At the PBE level, the (001) surface of bcc Fe (Im-3m) (17.0 Å film) shows a mean density of states in a window of roughly ±0.2 eV centred on E_F of 1.073 states/eV per atom, a spin polarisation near the Fermi level of 6.33 % and a largest single-site spin moment (m_max) of 2.917 μB.
At the PBEsol level, Li2CdCl4 (Fd-3m) shows a m_h* (harmonic average over directions) of 1.353 mₑ, an isotropic shear modulus μ (Hill approximation) of 10.68 GPa, an aggregate Young's modulus Y (VRH) of 29.05 GPa, a C11 of 41.15 GPa, a C12 of 31.15 GPa and a C44 of 17.66 GPa.
At the PET-OMAD-S (machine-learned potential) level, CuZn3 (P63/mmc) shows a cell volume per atom of 13 Å3/atom.
According to LDA, a two-dimensional (2D) nanosheet of CdI2-type iron(II) bromide (P-3m1) (1 layer) has a mean density of states in a window of roughly ±0.2 eV centred on E_F of 1.140 states/eV per atom, a spin polarisation near the Fermi level of -100 % and a largest single-site spin moment (m_max) of 3.592 μB.
According to MACE-MPA-0+D3(BJ) (machine-learned potential), a neutral vacant sulfur site (site 2 of 4) in ordered W0.5Mo0.5SSe (Pm) (24-atom cell, from the pure elements) has a ΔE_f of 3.3 eV.
At the PBEsol level, Co2Ag (I4/mmm) shows a cell volume per atom of 13 Å3/atom.
According to PBE, hexagonal cesium magnesium chloride(11-20) surface (7.4 Å film) has an E_vac − E_CBM of 2.0 eV.
According to PBEsol, TiRuNb2O8 (C222) has a mean interatomic distance between ruthenium and its 6 nearest neighbouring atoms of 2.074 Å.
In the lab, Ta2N (hexagonal, P63/mmc) shows a band gap of 0 eV (metallic, no gap). According to PBEsol, ditantalum nitride (I4_1/amd) has a computed E_gap of 0.0 eV.
According to PBEsol, TiGeSi(001) surface (C2/c) (10.8 Å film) has a ⟨d_NN⟩ of 2.556 Å, a film thickness measured between the outermost atomic centers of 9.027 Å and a smallest interatomic separation of 2.484 Å.
According to r²SCAN, nickel on the ruthenium site in LiCrRu2 (Fm-3m) (1 in 16) has a mean density of states in a window of roughly ±0.4 eV centred on E_F of 0.671 states/eV per atom.
At the PBEsol level, In2GaAs2Sb (Cm) shows a cell volume per atom of 28 Å3/atom.
According to SevenNet-0+D3(BJ) (machine-learned potential), ordered In0.5Ga0.5S (P6_3mc) (remark: without LO-TO splitting) has a highest-frequency Γ mode without LO–TO splitting of 318 cm^-1.
At the LDA level, YScInN3(010) surface (Imm2) (7.0 Å film) shows a valence band maximum below the vacuum level of 4.2 eV.
As measured, undoped SiSe2 (phase not stated) has a band gap of 2.4 eV. According to PBE+D3(BJ), chlorine on the selenium site in silicon diselenide (Ibam) (25% Cl) has a computed largest energy gap near the Fermi level of 0.745 eV and a computed gap between the highest occupied and lowest unoccupied levels of 0.412 eV.
In experiments on TaS2 (P63/mmc), the work function is 5.6 eV. According to PBE, a two-dimensional (2D) nanosheet of 2H-tantalum disulfide (2 layers) has an electron work function of 6.0 eV.